| compound | symmetry | system | method | remark | calculated bandgap energy [eV] | observed |
|---|---|---|---|---|---|---|
| monoclinic GeS4Sc6Sn | #12 | +1% uniaxial strain parallel to [010] | HSE | - | 0.00 | - |
| V6TeSe | P3 | at 3 GPa | BLYP | - | 0.00 | - |
| rhombohedral Bi2CaO6Ti | #146 | - | GW (G0W0 from HSE06) | - | 4.27 | - |
| cubic AsF3 | #225 | - | WC | - | 2.38 | - |
| tetragonal GeO4Zr | #141 | keeping the UGeO4 lattice | HSE | - | 5.31 | - |
| cubic CoFeTaTi | #216 | - | r²SCAN | - | 0.00 | - |
| Sr2TiSnO6 | Fm-3m | - | r2SCAN+rVV10 | - | 3.61 | - |
| trigonal Cd2SeTe | #156 | [0001], [11-20] shear strain component = +1.5% | rVV10 | - | 0.00 | - |
| monoclinic HfSSe3Ti | #6 | [010], [100] shear strain component = +4.5% | N12-SX | - | 0.49 | - |
| palmierite-type Ba3O8V2 | - | (0001)-plane biaxial strain: -1% | LDA | - | 3.78 | unstrained Ba3O8V2 (R-3m): optical gap = 3.57 eV (powder, diffuse reflectance edge) |
| rhombohedral AlGa2In4P7 | #160 | +0.5% uniaxial strain parallel to [1-100] | HSE | - | 1.56 | - |
| TlPbBr3 | Pm-3m | - | N12-SX | - | 2.10 | - |
| tetragonal Fe2Ge2Yb | #139 | ferromagnetic configuration | GGA-PBEsol | - | 0.00 | Fe2Ge2Yb (I4/mmm): band gap = 0 eV (a metal, no gap) |
| MgPt4Zn3 | I4/mmm | +2.4% biaxial strain in the (100) plane, other dimensions held | SOGGA | - | 0.00 | - |
| tetragonal GaLi8 | #139 | - | HSE | - | 0.00 | - |
| tetragonal Al2CrCuRh4 | #123 | - | GGA-PBEsol | - | 0.00 | - |
| InTe2 | P-3m1 | +0.5% biaxial strain in the (10-10) plane | GGA-PBEsol | - | 0.00 | - |
| trigonal HfSe4Sn | #164 | (0001)-plane biaxial strain: -1% | GW (G0W0 from PBE) | - | 1.04 | - |
| orthorhombic In2Se2SnTe2 | #44 | - | HSE | - | 0.00 | - |
| ZrSc2Pt3Hg3 | Amm2 | - | HSE12 | - | 0.00 | - |
| W2MoTe6 | P-6m2 | - | LDA | - | 0.78 | - |
| orthorhombic BaCu3O4 | #65 | - | HSE | doubtful | 2.63 | - |
| rhombohedral Hf3LiPtZr3 | #146 | - | optPBE-vdW | - | 0.00 | - |
| In2GaAl2Sb5 | I-4m2 | - | B3LYP | - | 1.09 | - |
| rhombohedral Ca6Eu | #148 | (0001)-plane biaxial strain: +1.2% | r²SCAN | - | 0.00 | - |
| monoclinic BrI2 | #5 | +0.5% uniaxial strain parallel to [100] | GW (G0W0 from HSE06) | doubtful: the step to a band edge, which was taken from another method's bands, may not hold here | 2.89 | - |
| rhombohedral Cu3S3TeV | #160 | - | DD-RSH-CAM | - | 1.95 | - |
| orthorhombic Ag5Ni3Pt | #44 | spin-paired calculation | HSE | - | 0.00 | - |
| monoclinic GdO12Sc4Y3 | #6 | - | r²SCAN | - | 4.73 | - |
| Ti3Mo5 | P4/mmm | - | SG4 | - | 0.00 | - |
| Ca6Cd2N | Fm-3m | - | HSE | - | 0.00 | - |
| tetragonal CsO4Re | #141 | - | r2SCAN0 | - | 6.78 | - |